crystal	space group	case	theory	result	expt.
Zr7In	Fm-3m	neutral H interstitial, 32-atom cell	DFT (LDA)	density of states within about 0.4 eV of the Fermi level 1.381 states/eV per atom	-
ordered Ge0.75Si0.25	Pmma	C incorporated on the Ge sublattice (site 1 of 3), 1 in every 24 substituted	PET-MAD-S 1.6 (machine-learned potential)	substitution energy 2.20 eV	-
La2SnSe5	Pbam	(100) surface, 4.0 Å film	DFT (LDA)	ionization potential 6.14 eV	-
SrLaCo	Cmcm	(001) surface, 7.9 Å film	DFT-HSE06	work function 2.40 eV	-
Sc3C (11-20) surface	R-3m	9.8 Å thick film	DFT-PBEsol	density of states within about 0.2 eV of the Fermi level 1.175 states/eV per atom	-
Cd4HgZn3Se8	Cm	neutral vacancy on the Se sublattice (site 5 of 8), 32-atom host supercell	DFT-r2SCAN	mean outward shift of the defect site's first shell of neighbours -0.054 Å; largest shift of a host atom 0.951 Å	-
InSn2Se4	I-42d	(110) surface, 3.5 Å film	MS-B86bl	density of states within about 0.2 eV of the Fermi level 0.383 states/eV per atom	-
HfSc2Ru2Ga	I4/mmm	-	PET-OMAD-S (machine-learned potential)	bulk modulus 131 GPa	-
La2RhSn4	Amm2	(110) surface, 4.8 Å film	DFT-HSE06	work function 3.44 eV	-
HfSeTe	Pm	two-dimensional (2D) nanosheet, 2 monolayers	HSE06+D3(BJ)	ionization potential 5.12 eV	-
ScNi2P2	P-3m1	neutral P interstitial, 30-atom cell	DFT-r2SCAN	density of states within about 0.4 eV of the Fermi level 0.577 states/eV per atom	-
1T-CoSe2	-	-	DFT (LDA)	volume 16.5 Å³/atom	CoSe2 (Pa-3): volume 16.76 Å³/atom (diffraction)
Y4N2Te3	C2/m	-	DFT-r2SCAN	shortest distance between two atoms 2.149 Å	-
CsGdZnTe3	Cmcm	I incorporated on the Te sublattice (4-fold site), 1 in every 18 substituted	PBE0	calculated widest gap near the Fermi level 1.892 eV; net spin moment of the cell 43 μB; largest spin moment on one atom 6.921 μB	undoped CsGdZnTe3 (Cmcm): band gap 2.13 eV (single crystal, single-crystal optical absorption)
ScIn2AlN4	R3m	-	MACE-MPA-0 (machine-learned potential)	elastic constant C44 93.47 GPa; Poisson's ratio (Hill average) 0.270; longitudinal speed of sound in a polycrystal 7.118 km/s; transverse speed of sound in a polycrystal 3.995 km/s; elastic Debye temperature 586.4 K	-
SbSBr	C2/m	neutral vacancy on the Br sublattice, 36-atom host supercell	HSE06+D3(BJ)	calculated widest gap near the Fermi level 1.604 eV; calculated gap between filled and empty levels 0.000 eV	undoped SbSBr (Pnma): optical gap 2.2 eV (approximate, light absorption)